First-principles data

crystal; symmetry; case; functional; average volume per atom [Å³ per atom]; lab value
Ba2PCl; R-3m; biaxial ε∥ = +3%, (10-10) plane; GGA-PBEsol; 35.2; unstrained Ba2PCl (R-3m): volume = 35.15 Å³/atom (diffraction)
AgWO3; Pm-3m; -; GGA-PBEsol; 11.8; -
zircon-type BNbO4; -; -; PET-MAD-S 1.6 (machine-learned potential); 8.9; volume = 8.81 Å³/atom (diffraction)
TaWSi4; Cmmm; -0.75% strain applied along the [001] axis; PET-MAD-S 1.6 (machine-learned potential); 13.7; -
Ba4HfO6; R-3c; -; SevenNet-0 (machine-learned potential); 19.0; -
trigonal Ge2Sb2Te5; -; under 4.5 GPa; rev-vdW-DF2; 27.6; -
NiAs-type CrTe; P63/mmc; -; MACE-MPA-0 (machine-learned potential); 23.3; volume = 21.31 Å³/atom (diffraction)
ScInSe3; I-4m2; biaxial ε∥ = -1.5%, (001) plane; PET-OMAD-S (machine-learned potential); 25.2; -